At the HSE12s level, rhombohedral Y2CrN (R-3m) shows an elastic stiffness constant C13 of 20.44 GPa, an elastic stiffness constant C33 of 113.5 GPa, an elastic stiffness constant C44 of 24.74 GPa, a max. atomic spin moment m_s of 4.486 Bohr magnetons, an isotropic Poisson ratio (VRH) of 0.245 and a longitudinal sound speed in the polycrystalline material of 5.032 km/s.

According to HSE06, monoclinic Rh2Bi2SeS (P2_1) has a highest zone-center phonon frequency of the computed cell of 312.5 cm-1 and an alloy formation enthalpy from the P213 parent compounds RhBiSe and RhBiS of 8.991 meV/atom.

According to PBEsol, Pb5SSe3Te (R3m) (remark: doubtful: the gap is so narrow that the bands may be inverted) has an effective mass of electrons of 0.11 mₑ.

At the MS-B86bl level, hexagonal Fe3Pb (P6_3/mmc) shows a near-Fermi-level density of states (DOS, window half-width ≈ 0.2 eV) of 0.619 states/eV per atom, a spin polarization P close to the Fermi level of -29.67 % and a max. atomic spin moment m_s of 2.602 Bohr magnetons.

At the r²SCAN+rVV10 level, rhombohedral GeAs2Te4 (R-3m) (under uniaxial strain of -2.4% in the [1-100] direction) shows a softest optical mode frequency at q = 0 (negative if unstable) of -67.21 cm-1.

According to DSH, orthorhombic GaAl2Sb3 (Imm2) has a calculated smallest valence-to-conduction band gap at the same k-point of 1.738 eV.

According to r²SCAN+rVV10, trigonal Sn3S5Te (P3m1) (in the Zr3S5Te lattice) has a softest optical mode frequency at q = 0 (negative if unstable) of 20.27 cm-1.

At the r2SCAN level, tetragonal ordered Ba0.5Sr0.5Te (P4/mmm) shows a softest optical mode frequency at q = 0 (negative if unstable) of 45.11 cm-1, a direction-averaged lattice contribution to the thermal conductivity at 300 K of 5.658 W/m·K, a lattice contribution to the thermal conductivity normal to the c axis at 300 K of 5.858 W/m·K, a κ_L along the c axis at 300 K of 5.259 W/m·K and an isotropic average of the lattice thermal conductivity tensor at 300 K in the absence of isotopic disorder of 5.794 W/m·K.

At the HSE06 level, MgCdVO4 (Cm) shows a highest zone-center phonon frequency of the computed cell of 753.8 cm-1 and a max. atomic spin moment m_s of 0.844 Bohr magnetons.

According to PBEsol, trigonal Ba3CaFe2S9 (P3m1) (remark: not the ground state) has an E_form of -1.14 eV per atom.

According to optB88-vdW, tetragonal CoSn2 (cobalt distannide) (I4/mcm) has a near-Fermi-level density of states (DOS, window half-width ≈ 0.2 eV) of 0.541 states/eV per atom.

According to PBEsol, cubic MgS2 (Pa-3) (biaxial ε_∥ = -2%, (001) plane) has a softest optical mode frequency at q = 0 (negative if unstable) of 110.1 cm-1, a direction-averaged lattice contribution to the thermal conductivity at 300 K of 10.37 W/m·K and an isotropic average of the lattice thermal conductivity tensor at 300 K in the absence of isotopic disorder of 10.56 W/m·K.

As measured, Cu3Pd (P4/mmm) has a volume of 12.50 Å³/atom (diffraction). At the PBEsol level, rhombohedral Cu3Pd (R-3m) shows an average volume per atom of 12.4 Å³ per atom.

At the MACE-MPA-0 (machine-learned potential) level, tetragonal Nb2VZn (P4/mmm) shows a G_H of 35.30 GPa, a Hill Young's modulus E_H of 97.83 GPa, an elastic stiffness constant C11 of 176.3 GPa, an elastic stiffness constant C12 of 132.7 GPa, an elastic stiffness constant C13 of 118.7 GPa and an elastic stiffness constant C33 of 192.4 GPa.

When ZnTe (F-43m) is measured, the static permittivity is 10.1. According to SOGGA11, tetragonal ZnTe (zinc telluride) (P4_2/mnm) has a static ε_r of 9.3.

According to PBEsol, cubic Ge3Sb4 (Fd-3m) (remark: without LO-TO splitting) has a highest Γ-point phonon frequency of 187 cm-1.

At the PET-OMAD-S (machine-learned potential) level, Al2NP (Pmc21) (at 12 GPa) shows an average volume per atom of 13.6 Å³ per atom.

According to r²SCAN+D3(BJ)-ATM+SOC, monoclinic ordered Fr2Se0.5S2.5 (Cm) has an E_form of -1.01 eV per atom.

At the CHGNet 0.3.0+D3(BJ) (machine-learned potential) level, trigonal ordered WS1.25Se0.75 (P3m1) (under 0.5 GPa) shows an average volume per atom of 18.3 Å³ per atom.

According to HSE06, tetragonal ZrSb2 (zirconium diantimonide) (I4/mcm) has a near-Fermi-level density of states (DOS, window half-width ≈ 0.2 eV) of 0.152 states/eV per atom.

At the r²SCAN+D3(BJ) level, trigonal Sn3S2Se4 (P3m1) (under uniaxial strain of -1% in the [0001] direction) shows a calculated energy gap of 0.97 eV.

At the r2SCAN level, yttrium hypocarbide electride (biaxial ε_∥ = +0.8%, (0001) plane) shows an out-of-plane strain ε_⊥ for the (0001) orientation of -0.304 %.

According to OFR2, monoclinic Zn3CdO2S2 (C2) (biaxial ε_∥ = +3%, (001) plane) has an average volume per atom of 16.6 Å³ per atom.

At the r²SCAN+D3(BJ) level, trigonal ordered Zr0.5Ti0.5As (P-3m1) shows an average volume per atom of 18.7 Å³ per atom.